{"compound": "Ga2Al5Sb7", "space_group": "R3m", "method": "r2SCAN+rVV10", "mean electron effective mass [electron masses]": 0.12}
{"compound": "ordered HgS0.25Se0.75", "space_group": "P3m1", "method": "DFT-PBEsol", "remark": "without LO-TO splitting", "highest zone-center phonon frequency [cm⁻¹]": 246}
{"compound": "Ta2Re4Mo", "space_group": "C2/m", "method": "MACE-MPA-0 (machine-learned potential)", "remark": "without LO-TO splitting", "highest zone-center phonon frequency [cm⁻¹]": 197}
{"compound": "La4RhLi3", "space_group": "Pmm2", "system": "keeping the La4RhCu3 lattice", "method": "DFT-PBEsol", "elastic Debye temperature [K]": 115.5}
{"compound": "NbS2", "space_group": "R-3m", "measured": "NbS2 (phase not stated): formation enthalpy = -356 kJ/mol (298.15 K)", "method": "RPA@r2SCAN", "formation energy [eV per atom]": -1.18}
{"compound": "Co2Pd3", "space_group": "C2/m", "method": "MACE-MPA-0 (machine-learned potential)", "formation energy [eV per atom]": 0.05}
{"compound": "C3S8", "space_group": "P-1", "system": "at a pressure of 1 GPa", "method": "MACE-MPA-0+D3(BJ) (machine-learned potential)", "lowest optical phonon at the zone centre (negative if imaginary) [cm⁻¹]": 40.83}
{"compound": "Mn2Fe3Ni3", "space_group": "R-3m", "method": "DFT-PBEsol", "remark": "doubtful", "formation energy [eV per atom]": 0.02}
{"compound": "MgCoFe2B", "space_group": "P4/mmm", "method": "SCAN", "density of states within about 0.2 eV of the Fermi level [states/eV per atom]": 0.923, "spin polarisation near the Fermi level [%]": -61.15, "largest spin moment on one atom [μB]": 2.518}
{"compound": "CaIrGa6", "space_group": "P4/mmm", "method": "DFT-r2SCAN", "density of states within about 0.2 eV of the Fermi level [states/eV per atom]": 0.320}
{"compound": "CaZrP2O8", "space_group": "C2/m", "method": "DFT-HSE06", "theoretical smallest direct gap [eV]": 5.656}
{"compound": "VPd2", "space_group": "Immm", "system": "ε_biax = +1% in the (010) plane", "measured": "VPd2 (Immm): a = 2.75, b = 3.751, c = 8.25 Å (diffraction, on the paper's own axes)", "method": "DFT-r2SCAN", "lattice constant a [Å]": 2.747, "lattice constant b [Å]": 3.718, "lattice constant c [Å]": 8.338, "density [g/cm³]": 10.29, "mean distance to the nearest neighbour [Å]": 2.674, "shortest distance from Pd to its first shell of neighbours [Å]": 2.674}
{"compound": "Fe3Au2", "space_group": "P4/mmm", "method": "MACE-MPA-0 (machine-learned potential)", "bulk modulus [GPa]": 145}
{"compound": "PtFe6Ni7", "space_group": "P4/mmm", "system": "at a pressure of 3 GPa", "method": "DFT-r2SCAN", "volume [Å³ per atom]": 11.3}
{"compound": "FeCo3Zn4", "space_group": "P4/mmm", "method": "SevenNet-l3i5 (machine-learned potential)", "elastic constant C44 [GPa]": 83.98, "Poisson's ratio (Hill average)": 0.338, "longitudinal speed of sound in a polycrystal [km/s]": 5.104, "transverse speed of sound in a polycrystal [km/s]": 2.528, "elastic Debye temperature [K]": 365.3}
{"compound": "Ge2C", "space_group": "C2221", "method": "DFT-r2SCAN", "bulk modulus [GPa]": 113}
{"compound": "In2Al3NP4", "space_group": "R3m", "method": "PET-MAD-S 1.6 (machine-learned potential)", "remark": "without LO-TO splitting", "highest zone-center phonon frequency [cm⁻¹]": 713}
{"compound": "n-decane (C10H22)", "method": "CAM-B3LYP", "theoretical band gap [eV]": 11.26}
{"compound": "Cu5Hg", "space_group": "Cmmm", "method": "DFT-HSE06", "remark": "without LO-TO splitting", "highest zone-center phonon frequency [cm⁻¹]": 197}
{"compound": "Ir2Te", "space_group": "P6_3/mmc", "method": "DFT-r2SCAN", "density of states within about 0.2 eV of the Fermi level [states/eV per atom]": 0.850, "shear modulus (Hill average) [GPa]": 61.76, "Young's modulus (Hill average) [GPa]": 167.9, "elastic constant C11 [GPa]": 273.0, "elastic constant C12 [GPa]": 169.4, "elastic constant C13 [GPa]": 156.7}
{"compound": "Fe5Co4Ni", "space_group": "P4/mmm", "method": "MACE-MPA-0 (machine-learned potential)", "elastic constant C44 [GPa]": 137.6, "Poisson's ratio (Hill average)": 0.298, "longitudinal speed of sound in a polycrystal [km/s]": 6.284, "transverse speed of sound in a polycrystal [km/s]": 3.371, "elastic Debye temperature [K]": 493.8}
{"compound": "C2H12Tl2N2", "space_group": "P2_1/c", "method": "DFT (LDA)", "remark": "doubtful: it includes the strain energy of another functional's geometry", "formation energy [eV per atom]": 0.00}
{"compound": "ordered Hf0.25Zr0.75Si2", "space_group": "Cm", "system": "Imm2 atomic arrangement", "method": "HSE12", "remark": "doubtful: it includes the strain energy of another functional's geometry", "energy relative to the Cm order [meV/atom]": 0.021}
{"compound": "ScI3", "space_group": "P6_3/m", "system": "initial structure: P63", "method": "DSH", "theoretical band gap [eV]": 3.94}